Formula  Symmetry  System  Functional  Theoretical energy band gap [eV]  lab value
B1 gallium(III) nitride  -  -  HSE06 hybrid DFT  1.7  GaN (wurtzite, P63mc): band gap = 3.4 eV (optical)
Ge2SSe  Pmm2  -  GLLB-SC  0.3  Ge2SSe (alloy, Pnma): band gap = 1.28 eV (optical absorption)
wurtzite zinc sulphide  P63mc, No. 186  +2.4% [11-20]/[1-100] shear strain  PBE0@PBE  3.9  unstrained ZnS (2H, P63mc): band gap = 3.91 eV (2 K, gap at Gamma)
SnGe4SSe4  C2/m  +1.5% biaxial strain in the (001) plane  DFT-LDA  0.0  -
scandium niobate  P-4m2, No. 115  -  GGA-PBE  1.8  ScNbO4 (P2/c): optical gap = 4.8 eV (from a fit with excitons, not a Tauc plot, at room temperature, by diffuse reflectance, on a powder)
TiAlO3  R3c  -  GGA-PBE  0.0  -
Ga3AlN4  P3m1  -  WC  2.1  Al0.25Ga0.75N (alloy, amorphous): optical gap = 4.1 eV (film, from transmission cutoff near 300 nm, UV-visible transmission)
ordered ZrS0.25Se1.5Te0.25  P3m1, No. 156  +0.5% isotropic strain within the (0001) plane  DFT-LDA  0.0  -
MoMnN  F222, No. 22  -  GGA-PBE  0.0  -
ScInAlGaO6  R3, No. 146  -2.25% (0001) biaxial strain, out-of-plane dimension fixed  GGA-PBEsol  3.4  -
ordered In0.5Ga0.5AlSe3  Cm, No. 8  +2.4% isotropic strain within the (001) plane  GLLB-SC  2.5  -
GeSnO3  Amm2  -  HSE06 hybrid DFT  2.3  -
HfVO4  I-4m2, No. 119  relaxed from I-4m2  GGA-PBE  0.0  -
InAlCO  P63mc, No. 186  -  r2SCAN meta-GGA  0.7  -
NbW3Se6Te2  Pm, No. 6  uniaxial strain ε = -0.8% along [010]  optB88-vdW  0.0  -
Pt3NiAl4  R3, No. 146  uniaxial strain ε = +1.5% along [11-20]  GGA-PBE  0.0  -